According to GGA-PBE, wurtzite indium monophosphide (space group P63mc) has a mean atomic volume of 26 Å³ per atom. When InP (F-43m) is measured, the volume is 25.27 Å³/atom (diffraction).
According to MS2, a 2D form of elemental phosphorus has an ionization energy of 5.2 eV.
At the PBE0 level, Al5P2As3 (space group R3m) (ε_biax = +1% in the (0001) plane) shows a computed bandgap of 2.8 eV.
According to LDA, iron tribromide (space group R-3) (ε_biax = +2.4% in the (0001) plane) has a maximum atom-resolved spin moment of 3.691 μ_B, a strain energy per atom of 5.257 meV/atom and a ⟨σ_∥⟩ (tension positive) of 1.349 GPa. In experiments on unstrained FeBr3 (R-3), the ordered moment is 4.9 μB (single crystal, for Fe, 4.8 K, single-crystal neutron diffraction).